Computed values

ReMo2S4SeTe [Cm]
functional: SCAN
average DOS within approximately ±0.4 eV of the Fermi level: 0.518 states/eV per atom

CrGeSTe [R-3m]
functional: DFT (r2SCAN)
remark: doubtful: it relaxed to a cell whose proportions differ from the given one's by over 8%
formation energy: -0.28 eV/atom

ordered Sn<sub>0.5</sub>Ge<sub>0.5</sub>O<sub>2</sub> [P-42<sub>1</sub>m, #113]
functional: hybrid DFT (HSE06)
calculated energy band gap: 3.02 eV

dhcp Pd
functional: r2SCAN+rVV10
mean atomic volume: 14.7 Å³ per atom
experiment: Pd (Fm-3m): volume = 14.75 Å³/atom (diffraction)